Calculated properties

- europium hydride chloride (space group P4/nmm): hybrid DFT (HSE06) largest spin moment on one atom 6.853 μB
- Co5Cu2Ni (space group Pmm2), Mn_Co center (next to 8 Co and 4 Cu), sublattice concentration 1/20: DFT (r2SCAN) density of states within about 0.4 eV of the Fermi level 0.811 states/eV per atom, spin polarisation near the Fermi level -64.57 %, net spin moment of the cell 41.17 μB, largest spin moment on one atom 3.514 μB
- InNiY (space group P31m), Ti_Y center, sublattice concentration 1/9: PET-MAD-S 1.6 (machine-learned potential) substitution energy 1.11 eV
- HfCrRuAl (space group F-43m): HISS largest spin moment on one atom 3.592 μB
- Ca5In (space group P4/mmm), Pb_In center, sublattice concentration 1/4: DFT (r2SCAN) change in volume per atom 0.412 %
- Au6CaZn6 (space group C2/m), Ga_Zn center (site 2 of 2), sublattice concentration 1/12: r2SCAN+D3(BJ)-ATM density of states within about 0.4 eV of the Fermi level 0.273 states/eV per atom
- Pd3S (space group Cmcm), (100) surface, 11.0 Å film: DFT (r2SCAN) work function 4.15 eV
- Ga2In2SeTe3 (space group P3m1): GW (G0W0 from r2SCAN) (remark: doubtful) calculated widest gap near the Fermi level 0.228 eV, calculated gap between filled and empty levels 0.228 eV
- RuNi2Cu2 (space group R-3m), (11-20) surface, 5.1 Å film: hybrid DFT (HSE06) calculated band gap 0.00 eV
- Al4CoCu2(11-20) surface (space group R-3m), d_slab = 6.9 Å: DFT (r2SCAN) surface energy 1.39 J/m²
- manganese mononitride (space group I4/mmm), S_N center, sublattice concentration 1/16: hybrid DFT (HSE06) (remark: doubtful: the result may have an error that comes from the set-up or the analysis) net spin moment of the cell 0.125 μB
- Cl2KTl(1 1 0) surface (space group Fm-3m), d_slab = 8.0 Å: DFT (LDA) ionization energy 5.93 eV
- Co12Mo2NbW (space group Imm2): DFT (r2SCAN) lattice constant a 5.073 Å, lattice constant b 8.189 Å, lattice constant c 8.787 Å
- Hf5N4 (space group I4/m): PET-OMAD-S (machine-learned potential) volume 12.6 Å³ per atom
- pentaniobium trisilicide (space group Fmmm), Y_Nb center (site 3 of 3), sublattice concentration 1/20: DFT (r2SCAN) density of states within about 0.4 eV of the Fermi level 0.365 states/eV per atom
- Ag2Ga2Te3Se (space group Fmm2): AM05 volume 29.5 Å³ per atom
- Au2Cu3Sn (space group C2): PET-OMAD-S (machine-learned potential) bulk modulus 130 GPa
- La3Co (space group Pnma), (100) surface, 3.5 Å film: SOGGA calculated band gap 0.00 eV; vs observed: bulk La3Co (Pnma): band gap 0 eV (a metal, no gap)
- CF2Ti2, Va_C^{0} center in a sheet, periodic cell with 45 atoms: DFT (LDA) work function 5.24 eV
- AlAsGaSb (space group P3m1), Se_Sb center (next to 4 Ga), sublattice concentration 1/9: hybrid DFT (HSE06) calculated gap between filled and empty levels 0.000 eV
- Nb6S8Sn (space group P-3), P_S center (6-fold site), sublattice concentration 1/16: DFT (LDA) (remark: doubtful: it includes the strain energy of another functional's geometry) substitution energy 1.01 eV
- KScSe2(10-10) surface (space group P-3m1), d_slab = 13.6 Å: N12-SX calculated band gap 2.65 eV
- Mo2Te8TiW (space group P-6m2), W_Mo^{0} center, periodic cell with 48 atoms: rVV10 density of states within about 0.4 eV of the Fermi level 0.316 states/eV per atom
- Ru5Sn7 (space group I4mm): DFT (r2SCAN) lattice constant a 8.601 Å, lattice constant c 6.348 Å
- AlGaZn2Zr2, thin film exposing the (11-20) face, roughly 8 Å in thickness, outermost Al sites occupied by In: MS0 work function 4.48 eV
- NiSeO3 (space group Pnma), (100) surface, 8.8 Å film: HISS (remark: not the ground state) ionization energy 8.25 eV
- As6BiGa6In2P (space group Pm): DFT (PBEsol) formation energy -0.19 eV per atom
- Pb2SSe (space group P4/nmm): LAK calculated widest gap near the Fermi level 1.129 eV, calculated gap between filled and empty levels 1.129 eV; vs observed: PbS0.5Se0.5 (alloy, Fm-3m): band gap 0.33 eV (300 K)
- Ag2Pd9Sn (space group P4/mmm), Va_Pd^{0} center (site 3 of 4), periodic cell with 24 atoms: DFT (r2SCAN) density of states within about 0.4 eV of the Fermi level 0.784 states/eV per atom
- Al3PtTaTi (space group Amm2), Ir_Pt center, sublattice concentration 1/6: r2SCAN+rVV10 density of states within about 0.4 eV of the Fermi level 0.474 states/eV per atom
- C5Ta4Zr(0 0 1) surface (space group I4/mmm), d_slab = 11.2 Å: PET-OMAD-S (machine-learned potential) surface energy 1.63 J/m²
- Mg5Ni (space group P-62m), Ca_Mg center (next to 10 Mg and 2 Ni), sublattice concentration 1/30: r2SCAN+rVV10 substitution energy 0.61 eV